We ran r2SCAN+rVV10 on C12H18BrNO3 (No. 4) and found that its atomic volume is 9.1 Å^3/atom.
We ran r2SCAN+rVV10 on Ba4 Pd1 (No. 10) and found that its atomic volume is 52.5 Å^3/atom.
When RbMgInBr6 (P-31c) is calculated with r2SCAN+rVV10, the atomic volume is 34.4 Å^3/atom.
We ran r2SCAN+rVV10 on Cu1 K1 Se1 (No. 63) and found that its atomic volume is 28.9 Å^3/atom. When Cu1 K1 Se1 (P63/mmc) is measured, the volume is 24.06 Å³/atom (diffraction).
When S7 Sb2 Zr2 (No. 44) is calculated with r2SCAN+rVV10, the atomic volume is 25.6 Å^3/atom.
We ran r2SCAN meta-GGA on Au2 Pd6 Ti1 (No. 69) and found that its atomic volume is 15.4 Å^3/atom.
We ran r2SCAN meta-GGA on TmRuSi (Pnma) and found that its atomic volume is 17.2 Å^3/atom.
We ran r2SCAN+rVV10 on S1 Se3 V2 (No. 187) and found that its atomic volume is 19.8 Å^3/atom.
When Cl6 Li1 Mn1 Pb1 (No. 163) is calculated with r2SCAN+U, the atomic volume is 24.3 Å^3/atom.
We ran r2SCAN meta-GGA on Cu1 Ge1 Yb1 (No. 194) and found that its atomic volume is 19.1 Å^3/atom. As measured, Cu1 Ge1 Yb1 (P63mc) has a volume of 18.04 Å³/atom (diffraction).
We ran r2SCAN+rVV10 on Cs2PbSn2Se4 (C2/m) and found that its atomic volume is 33.9 Å^3/atom.
We ran r2SCAN meta-GGA on Cu1 Nb1 Pd4 (No. 12) and found that its atomic volume is 14.8 Å^3/atom.
When C20H14ClNO2 (No. 2) is calculated with r2SCAN+rVV10, the atomic volume is 10.1 Å^3/atom.
When Be2 Br8 Cs1 Sb1 (No. 148) is calculated with r2SCAN+rVV10, the atomic volume is 29.7 Å^3/atom.
When K2PbHgBr6 (R3) is calculated with r2SCAN+rVV10, the atomic volume is 34.7 Å^3/atom.
We ran r2SCAN+U on Ni1 O6 Ti1 W1 (No. 163) and found that its atomic volume is 10.8 Å^3/atom.